compound	symmetry	case	theory	remark	result	observed
CrFeO$_3$ (chromium iron oxide)	R32	-	DFT-PBE	-	ΔE$_f$ -1.6 eV per atom	-
ordered ReS0.5Se0.5Te	P3m1, #156	-	r²SCAN+rVV10	-	calculated density 9.365 g/cc; ⟨d$_{NN}$⟩ 2.538 angstrom; cell length a 3.341 angstrom; length of lattice vector c 13.55 angstrom; mean distance d$_{avg}$ of the 6 nearest atoms from the Re site 2.591 angstrom	-
HfNbTi2Si4	Pmmm	+1.5% biaxial strain in the (100) plane, other dimensions held	DFT-PBEsol	-	⟨d$_{NN}$⟩ 2.614 angstrom; smallest first-neighbour distance of hafnium 2.705 angstrom; maximum first-shell Hf–neighbour separation r$_{max}$ 3.005 angstrom	-
SiO2	P6222	-0.5% biaxial strain in the (0001) plane	DFT-PBEsol	-	calculated smallest direct gap 5.700 eV	unstrained SiO2 (P42/mnm): optical gap 8.75 eV (single crystal, 290 K, optical absorption threshold)
TiSiO$_4$	P2	[001] axis strained uniaxially by +1.5%	DFT-PBEsol	-	maximum first-shell O–neighbour separation r$_{max}$ 1.810 angstrom; mean lateral strain ε$_{lat}$ -0.104 %	-
AgScTa$_2$O$_7$ (silver scandium tantalum oxide)	P4/mmm	-	DFT-PBEsol	-	electron band mass 0.53 m_e	-
Mg3ZnO4	P4/mmm	-4.5% uniaxial strain along [001]	DFT-PBEsol	-	calculated smallest direct gap 3.792 eV	-
monoclinic GaAlO3	C2/m	-2% biaxial strain in the (001) plane	DFT-PBEsol	-	calculated band gap 3.5 eV	GaAlO3 (alloy, R-3c): band gap 6.45 eV (film, XPS energy-loss onset)
In$_2$BN$_3$	Cmc2$_1$	-	DFT-PBEsol	-	calculated smallest direct gap 1.229 eV	-
In$_2$GaSbN$_4$	Cm	-	DFT-PBE	-	mean distance d$_{avg}$ of the 4 nearest atoms from the Sb site 2.310 angstrom	-
Ti$_4$In$_2$CO	P$\bar{3}$m1	-	MACE-MPA-0 (machine-learned potential)	without LO-TO splitting	highest optical phonon frequency at Γ 520 cm-1	-
GeS	-	2D sheet, strained +1.5% along both in-plane axes	DFT-PBEsol	-	⟨d$_{NN}$⟩ 2.372 angstrom; height difference Δz between the highest and lowest atoms 2.421 angstrom; smallest first-neighbour distance of sulfur 2.372 angstrom; maximum first-shell S–neighbour separation r$_{max}$ 2.517 angstrom	-
MoN	P63mc	at 10 GPa, started as wurtzite	DFT-r2SCAN	-	calculated band gap 0.0 eV	MoN (B1, Fm-3m) at ambient pressure: band gap 0 eV (a metal, no gap)
CuAlO$_2$ (copper aluminum oxide)	I$\bar{4}$2d	(001) plane strained biaxially by +1.6%	rigid-ion Morse (force field)	-	elastic strain energy 1.602 meV atom⁻¹; mean in-plane stress σ$_∥$ (positive = tensile) 1.654 GPa	-
BN	F-43m	-1.2% uniaxial strain along [110]	MACE-MPA-0+D3(BJ) (machine-learned potential)	-	min. optical phonon freq. at Γ (imag. as negative) 977.9 cm-1	-
HfZrS$_4$ (hafnium zirconium sulfide)	P$\bar{4}$m2	-	DFT-r2SCAN	without LO-TO splitting	highest optical phonon frequency at Γ 387 cm-1	-